First-principles data

## HfAl3 (C2/m), Ga substituting for Al (site 1 of 3), 1 in 24
PET-OMat-S (machine-learned potential) results
ΔE_sub: -0.03 eV

## In₂Ga₄SeS₅, point defect Va(S)⁰ (site 1 of 5) in a sheet, 36-atom cell
PBE+D3 results
remark: doubtful
CBM depth below vacuum: 4.52 eV

## hexagonal Na3Bi (P63/mmc), neutral Na vacancy, 24-atom cell, Bi-rich
r2SCAN+D4 results
remark: doubtful: it includes the strain energy of another functional's geometry
formation energy E_f: 0.42 eV

## TiSnS2Se2 (C2/m)
LDA results
K0: 42 GPa

## Li2IrGa (F-43m), (110) surface, 6.3 Å film
GGA-PBE results
electronic density of states near the Fermi level (within about 0.2 eV): 0.234 states/eV per atom

## ordered Ga₀.₈Al₀.₂As₀.₈Sb₀.₂ (Cm), (010)-oriented surface, 8.2 Å film
GGA-PBEsol results
E_vac − E_VBM: 4.94 eV

## TiTaAl₆ (P4/mmm), point defect Va(Ti)⁰, 32-atom cell
GGA-PBE results
mean outward relaxation of the nearest neighbours around the defect: -0.012 Å
displacement d_max of the most displaced host atom: 0.118 Å

## ScGaO3 (C2/m), (100) surface, 19.0 Å film
GGA-PBE results
avg. NN distance rNN: 1.906 Å
slab thickness between the outermost nuclei: 16.86 Å
smallest interatomic separation: 1.842 Å

## YScAlN₃ (P3m1), point defect S(N) (next to 3 Sc and 3 Y), 1 in 12
GGA-PBE results
unit cell dimension a: 3.241 Å
lattice parameter c: 7.921 Å
average distance from the dopant site to its 6 nearest neighbors: 2.475 Å
volumetric strain based on volume per atom: 3.918 %

## Zr₂NiZnGe₂ (Immm), (010)-oriented surface, 7.7 Å film
GGA-PBEsol results
electronic density of states near the Fermi level (within about 0.2 eV): 0.672 states/eV per atom

## hcp Cu (P63/mmc), (0001) surface, 4.2 Å film
PET-OMAD-S (machine-learned potential) results
E_surf: 1.63 J m-2
expt.: Cu (Fm-3m): mean surface energy = 1.75 J/m² (in ultra high vacuum or helium)

## SnF2 (P41212)
GGA-PBE results
theoretical E_gap: 3.27 eV

## ordered Hf₀.₅Ti₀.₅VO₄, 2D form
GGA-PBEsol results
largest local magnetic moment (spin contribution): 0.965 Bohr magnetons

## ordered NbWS₀.₅Se₃.₅ (P3m1), point defect W(Nb)⁰ (site 1 of 2), 48-atom cell
PBE+D3(BJ) results
electronic density of states near the Fermi level (within about 0.4 eV): 0.349 states/eV per atom

## CuCrO2 (C2/m)
AM05 results
largest local magnetic moment (spin contribution): 2.558 Bohr magnetons
expt.: CuCrO2 (R-3m): ordered moment = 2.8 μB (for Cr, give or take 0.2, the largest moment of an elliptical helix, at 5 K, by neutron diffraction, on a single crystal)

## ordered AlAs₀.₅Sb₀.₅ (R3m), point defect Al(As)⁰, 28-atom cell
PBEsol0 results
theoretical highest occupied to lowest unoccupied eigenvalue gap: 0.779 eV
largest local magnetic moment (spin contribution): 0.095 Bohr magnetons

## CuIn₂PS₂ (I4̄m2), (100)-oriented surface, 4.0 Å film
PET-MAD-S 1.6 (machine-learned potential) results
E_surf: 0.48 J m-2

## NaNbSeS (P-6m2), (11-20) surface, 8.5 Å film
LDA results
CBM depth below vacuum: 3.78 eV

## GaAsP₂Se₆ (R3), 2D form, 1 layer
PBE+rVV10L results
CBM depth below vacuum: 4.31 eV

## TiTaSi4 (Amm2)
r²SCAN results
unit cell dimension a: 3.578 Å
b-axis lattice constant: 3.534 Å
lattice parameter c: 13.71 Å

## normal spinel NiAl₂O₄
GGA-PBEsol results
largest local magnetic moment (spin contribution): 1.562 Bohr magnetons

## Sb2O3 (P21/c)
PBE+D3(BJ) results
average distance from Sb to its 3 nearest neighbors: 2.070 Å

## WTeS (C2/m), 2D form, 2 layers
LDA results
CBM depth below vacuum: 3.99 eV

## Mg₂AgAu (P4/mmm)
r²SCAN results
remark: doubtful: the cell and its end members may not have kept one structure
E_mix (ref. MgAu and MgAg, both Pm3̄m): -6.167 meV per atom

## ordered Si₁.₅Ge₀.₅C (I4̄m2), (100)-oriented surface, 4.9 Å film
GGA-PBEsol results
E_surf: 1.54 J m-2

## ordered Al₀.₆₂₅In₀.₃₇₅P₀.₃₇₅As₀.₂₅Sb₀.₃₇₅ (Pm)
PET-OMAD-S (machine-learned potential) results
ΔHf: -0.23 eV atom⁻¹

## L21 MnCo₂Si
GGA-PBE results
magnetic moment per atom: 1.25 μ_B/atom
expt.: saturation moment per atom = 1.25 μB (Heusler L2_1, low temperature magnetometry)

## NiSi (Pmmn), (010)-oriented surface, 6.5 Å film
LDA (VWN) results
remark: doubtful: it includes the strain energy of another functional's geometry
E_surf: 2.03 J m-2

## Ba3Sr2Al9 (R3m)
PET-MAD-S 1.6 (machine-learned potential) results
cell volume per atom: 27.0 Å3/atom

## ordered CdS₀.₆Se₀.₄ (Cm)
PBE0 results
theoretical largest gap near EF: 2.310 eV
theoretical highest occupied to lowest unoccupied eigenvalue gap: 2.310 eV

## Zr₆MnTe₂ (P6̄2m)
r²SCAN results
remark: doubtful
cell volume per atom: 21.6 Å3/atom

## ordered GaSe₀.₅S₀.₅ (P3m1)
PBE+D3(BJ) results
cell volume per atom: 22.9 Å3/atom